ordered Mg0.5Zn0.5Pd (P4/mmm) was studied in r2SCAN meta-GGA, where its interband contribution to ε2 at 3 eV equals 7.8 and its interband contribution to ε2 at 5 eV equals 5.7.

Within r2SCAN meta-GGA, CaRhSn2 (Cmcm) is found to have a Drude plasma frequency of 4.14 eV, a root-mean-square Fermi velocity of 6.46 ×10⁵ m/s, an interconnect figure of merit ρλ of 19.6 ×10⁻¹⁶ Ω m², a smallest intraband plasma frequency of 3.63 eV, a max. plasma freq. of 4.82 eV and an electrical resistivity times electron mean free path (ρ·λ) for transport along the best axis of 14.9 ×10⁻¹⁶ Ω m².

Sr2MgNi2 (Immm) was studied in r2SCAN meta-GGA, where its distance between nearest nickel atoms equals 2.38 Å, its minimum Mg–Ni interatomic distance equals 2.77 Å and its minimum Sr–Ni interatomic distance equals 3.11 Å.

Within HSE06 hybrid DFT, SrI2·6H2O (P321) is found to have a computed band-gap energy of 4.5 eV.

Within r2SCAN meta-GGA, ZrTa2Nb2 (R-3m) is found to have a distance between nearest tantalum atoms of 2.78 Å, a minimum Ta–Nb interatomic distance of 2.87 Å and a minimum Zr–Nb interatomic distance of 2.90 Å.

Within r2SCAN meta-GGA, La10Sn3Sb3 (P-62m) is found to have a Vzz(Sn) of 7.19 ×10²¹ V/m², an asymmetry parameter η of the Sn EFG tensor of 0.63, a Vzz(Sb) of 6.67 ×10²¹ V/m², an asymmetry parameter η of the Sb EFG tensor of 0.37, an unsigned quadrupole coupling constant (QCC) of Sb of 87.6 MHz and a highest-frequency Sb NQR line of 25.6 MHz.

Within HSE06 hybrid DFT, PtSnS4 (C2/m) is found to have a computed band-gap energy of 1.9 eV.

La5Si2As2 (Cmce) was studied in r²SCAN+rVV10, where its 5d-projected local density of states at the Fermi level per eV per lanthanum atom equals 1.08, its 4f-projected local density of states at the Fermi level per eV per lanthanum atom equals 0.081, its 3p-projected local density of states at the Fermi level per eV per silicon atom equals 0.18, its 4s-projected local density of states at the Fermi level per eV per arsenic atom equals 0.012 and its 4p-projected local density of states at the Fermi level per eV per arsenic atom equals 0.083.

Within r²SCAN+rVV10, CuInCr4Te8 (F-43m) is found to have a single-crystal elastic constant C11 of 85.5 GPa, a single-crystal elastic constant C12 of 45.4 GPa and a single-crystal elastic constant C44 of 30.0 GPa.

Y2IrAuC (P4/mmm) was studied in r2SCAN meta-GGA, where its interband contribution to ε2 at 0.5 eV equals 41, its interband contribution to ε2 at 0.75 eV equals 29, its interband contribution to ε2 at 1 eV equals 19, its interband contribution to ε2 at 1.25 eV equals 15, its interband contribution to ε2 at 1.5 eV equals 13 and its interband contribution to ε2 at 2 eV equals 16.

Within r²SCAN+rVV10, CsSeS2 (C2/c) is found to have a minimum Se–S interatomic distance of 2.15 Å and a minimum Cs–S interatomic distance of 3.49 Å.

Within r²SCAN+rVV10, C9H13NO3S2 (Pmn21) is found to have a volume per atom of 9 A^3/atom.

Pd5Ag (Pmmn) was studied in r2SCAN meta-GGA, where its Drude plasma frequency equals 4.99 eV, its root-mean-square Fermi velocity equals 3.68 ×10⁵ m/s, its interconnect figure of merit ρλ equals 10.1 ×10⁻¹⁶ Ω m², its smallest intraband plasma frequency equals 4.92 eV, its max. plasma freq. equals 5.03 eV and its electrical resistivity times electron mean free path (ρ·λ) for transport along the best axis equals 9.91 ×10⁻¹⁶ Ω m².

ScHf2TaCo8 (R3m) was studied in r2SCAN meta-GGA, where its mean Bader basin volume V_Bader of Sc equals 9.9 Å3, its mean Bader basin volume V_Bader of Hf equals 13.5 Å3, its mean Bader basin volume V_Bader of Ta equals 15.9 Å3 and its mean Bader basin volume V_Bader of Co equals 13.5 Å3.

Within r²SCAN+rVV10, Rb3La3PaSe8 (R-3m) is found to have a volume per atom of 35 A^3/atom.

Within r²SCAN+rVV10, Rb2CoSe2 (Ibam) is found to have an energy separation to the next valence band of the same spin of 0.01 eV.

TlAgZrTeSeS (P21/m) was studied in r²SCAN+rVV10, where its Vzz(Tl) equals -3.52 ×10²¹ V/m², its asymmetry parameter η of the Tl EFG tensor equals 0.80, its Vzz(Ag) equals 0.43 ×10²¹ V/m², its asymmetry parameter η of the Ag EFG tensor equals 0.91, its Vzz(Zr) equals 3.41 ×10²¹ V/m² and its asymmetry parameter η of the Zr EFG tensor equals 0.93.

Within r²SCAN+rVV10, TlFeSe2 (C2/m) is found to have a minimum Fe–Se interatomic distance of 2.35 Å and a minimum Tl–Se interatomic distance of 3.20 Å.

Within r²SCAN shifted to the HSE06 gap, SrCuHgF6 (C2) is found to have a n∞ of 1.54, an electronic dielectric constant of 2.37, a refractive index at 589 nm of 1.55, a zero-frequency electronic birefringence Δn(0) of 0.055, an optical birefringence at 589 nm of 0.058 and a Vd of 63.

Within r²SCAN+rVV10, Pb2AsAt (R-3m) is found to have an interband contribution to ε2 at 3 eV of 26 and an interband contribution to ε2 at 5 eV of 4.0.

NiNb4C2S4 (P2/m) was studied in r2SCAN meta-GGA, where its volume dependence of the magnetic moment, ∂ln m/∂ln V equals 0.89 and its B equals 134 GPa.

Within r²SCAN+U, Mg9Fe3Al8Si12O48 (P1) is found to have a magnetic moment of 0.1 Bohr magnetons per atom.

Within r2SCAN meta-GGA, Ru2CrAl (P4/mmm) is found to have a N(EF) of 0.44 per eV per atom.

Ca2CoRu3B4 (P-4m2) was studied in r2SCAN meta-GGA, where its Drude plasma frequency equals 2.90 eV, its root-mean-square Fermi velocity equals 3.82 ×10⁵ m/s, its interconnect figure of merit ρλ equals 23.6 ×10⁻¹⁶ Ω m², its smallest intraband plasma frequency equals 1.42 eV, its max. plasma freq. equals 3.41 eV and its electrical resistivity times electron mean free path (ρ·λ) for transport along the best axis equals 17.2 ×10⁻¹⁶ Ω m².

Within r2SCAN meta-GGA, argyrodite-type Cu7PS6 (P213) is found to have an electron effective mass for density of states calculations of 0.63 m_0, an effective density of states for electrons at room temperature of 1.2e+19 cm⁻³, an energy offset of the second conduction band from the first of 0.68 eV, a hole mass of 5.1 m_0, a valence band DOS mass of 9.9 m_0 and an effective valence band density of states (300 K) of 7.8e+20 cm⁻³.

Within r2SCAN meta-GGA, La3FeGa5 (P-62m) is found to have a ρλ figure of merit along the worst transport axis of 51.2 ×10⁻¹⁶ Ω m².

Within r2SCAN meta-GGA, yttrium aluminium monoclinic (Y4Al2O9) is found to have a single-crystal elastic constant C44 of 72.4 GPa, a single-crystal elastic constant C55 of 73.1 GPa, a single-crystal elastic constant C66 of 81.5 GPa, a single-crystal elastic constant C15 of 10.7 GPa, a single-crystal elastic constant C25 of -0.7 GPa and a single-crystal elastic constant C35 of 5.1 GPa.

Within r2SCAN meta-GGA, CdTcO4 (C2/c) is found to have an electron effective mass for density of states calculations of 9.5 m_0, an effective density of states for electrons at room temperature of 7.4e+20 cm⁻³, a gap to the next-higher conduction band in the same spin channel of 0.23 eV, a hole mass of 2.6 m_0, a valence band DOS mass of 3.4 m_0 and an effective valence band density of states (300 K) of 1.6e+20 cm⁻³.

Within r2SCAN meta-GGA, K2BrF8 (C2/m) is found to have a computed band-gap energy of 2.4 eV.

Within r²SCAN+rVV10, Ga2BiAs (I-42d) is found to have a color coordinate L* of 72, a CIELAB a* of 1, a CIELAB b* (+ yellow, − blue) of 3 and a colour coordinate C* (CIELAB) of 4.

Within r2SCAN meta-GGA, CaCu2Si2 (I4/mmm) is found to have a volume per atom of 16 A^3/atom. Measurements on it find a volume of 16.32 Å³/atom (diffraction).

Within r2SCAN meta-GGA, BaAl4S7 (Pmn21) is found to have an effective electron mass in the a direction of 0.25 m_0, an electron m* (∥ c) of 0.92 m_0 and an effective electron mass in the b direction of 1.5 m_0.